According to LDA, a neutral Li interstitial in rock-salt PbTe in Fm-3m (32-atom cell, Pb-rich) (remark: doubtful: it includes the strain energy of another functional's geometry) has a formation energy of -0.50 eV.

According to PBE, TiO2 in P3221 has a cell volume per atom of 20.2 Å³ per atom. When TiO2 (P42/mnm) is measured, the volume is 10.41 Å³/atom (diffraction).